{"compound": "LiCaF3", "space_group": "Pnma", "method": "DFT-r2SCAN", "formation energy from the elements [eV per atom]": -3.8}
{"compound": "rhombohedral Si₃As₄O₁₂", "space_group": "R3", "method": "DFT-r2SCAN", "net magnetic moment μ [μ_B/atom]": 0.0}
{"compound": "SiF4", "space_group": "I-43m", "method": "r2SCAN+D4", "V/N [A^3/atom]": 15, "measured": "volume = 15.83 Å³/atom (diffraction)"}
{"compound": "orthorhombic GdScVB₆", "space_group": "Pmma", "method": "DFT-PBE", "K0 [GPa]": 199}
{"compound": "monoclinic Te₂O₅", "space_group": "P2₁", "method": "DFT-r2SCAN", "V/N [A^3/atom]": 14, "measured": "volume = 13.85 Å³/atom (diffraction)"}
{"compound": "rhombohedral TlCrO₂", "space_group": "R-3m", "method": "DFT-PBEsol", "net magnetic moment μ [μ_B/atom]": 0.7}
{"compound": "hexagonal MnF₃", "space_group": "P6/m", "method": "r2SCAN+U", "net magnetic moment μ [μ_B/atom]": 1.0}
{"compound": "NiMoF6", "space_group": "R-3", "method": "r2SCAN+U", "V/N [A^3/atom]": 13}
{"compound": "rhombohedral Li₂CdI₄", "space_group": "R3m", "method": "r2SCAN+rVV10", "net magnetic moment μ [μ_B/atom]": 0.0}
{"compound": "cubic CsTlCl₃", "space_group": "Fm-3m", "method": "DFT-HSE06", "calculated minimum direct energy gap [eV]": 2.16}
{"compound": "tetragonal Sc₂FeRh₅B₂", "space_group": "P4/mbm", "method": "DFT-PBE", "V/N [A^3/atom]": 13, "measured": "volume = 13.13 Å³/atom (diffraction)"}
{"compound": "monoclinic La₃AuI₃", "space_group": "P2₁/m", "method": "DFT-PBE", "calculated VBM–CBM gap [eV]": 0.0}